DFT results

At the PBEsol level, skutterudite cobalt triantimonide (remark: without LO-TO splitting) shows a highest Γ-point phonon frequency of 275 cm^-1. When it is measured, the highest zone-centre phonon is 275 cm⁻¹ (infrared reflectivity).

At the r2SCAN+D3 level, type-a potassium copper fluoride shows a m_spin(Cu) of 0.73 μB. Measurements on it find an ordered moment of 0.49 μB (for Cu, neutron diffraction).

At the PET-OMat (a learned potential that was trained on PBE), at its own relaxed structure and not DFT's level, rock-salt rubidium bromide (Fm3̄m) shows a V/N of 43.2 Å^3/atom. As measured, it has a volume of 40.65 Å³/atom (diffraction).

At the r²SCAN level, NbSe₃ (niobium triselenide) (P2₁/m) shows an atomisation energy per atom of 4.29 eV atom⁻¹.